Calculated properties

1. NaH (Fm-3m), -2.25% biaxial strain in the (001) plane: PBE+D4 (remark: without LO-TO splitting) highest phonon wavenumber at q = 0 (without LO–TO splitting) 601 cm^-1; vs measured: unstrained NaH (Fm-3m): highest zone-centre phonon = 500.3 cm⁻¹ (powder, zone-centre TO phonon)